ZnPbTi4N2 in P-6m2, (0001)-plane biaxial strain: +1.6%
functional: HSE06
average volume per atom: 14 A^3/atom

TiMo2TaSi4 in Pmm2
functional: PET-OMAD-S (machine-learned potential)
average volume per atom: 15 A^3/atom

Co2TiSi2 in I4/mmm
functional: r²SCAN
average volume per atom: 13 A^3/atom

ScTlS2O8 in P-3m1
functional: PBEsol
average volume per atom: 16 A^3/atom

CaGdIrPt in Amm2
functional: PBEsol
average volume per atom: 22 A^3/atom

4H-ZnS in P63mc, started as P63mc
functional: PBEsol
average volume per atom: 19 A^3/atom
lab value: volume = 19.81 Å³/atom (4-layer polytype, diffraction)

monoclinic hafnium dioxide in P21/c
functional: HSE06
average volume per atom: 11 A^3/atom
lab value: volume = 11.53 Å³/atom (diffraction)

TiPd2 in I4/mmm
functional: r²SCAN
average volume per atom: 15 A^3/atom

Hf3TiRh4Si4 in Cc
functional: PBEsol
average volume per atom: 15 A^3/atom

LaAu5 in F-43m
functional: PBEsol
average volume per atom: 20 A^3/atom

CClN in R3m
functional: HSE06+D3
average volume per atom: 21 A^3/atom
lab value: CClN (Pmmn): volume = 21.63 Å³/atom (diffraction)

TiCu3Al8 in C222, at 12 GPa
functional: PET-MAD-S 1.6 (machine-learned potential)
average volume per atom: 14 A^3/atom

Ca3Ga4Si2 in C2/m, ε_[100] = +1%, uniaxial
functional: PET-MAD-S 1.6 (machine-learned potential)
average volume per atom: 22 A^3/atom

Ni5CuIn9 in P31m
functional: PBEsol
average volume per atom: 18 A^3/atom

WPd2Au in R-3m
functional: PET-MAD-S 1.6 (machine-learned potential)
average volume per atom: 16 A^3/atom

chromium hexafluoride (CrF6) in R-3, P = 2 GPa
functional: rev-vdW-DF2
average volume per atom: 12 A^3/atom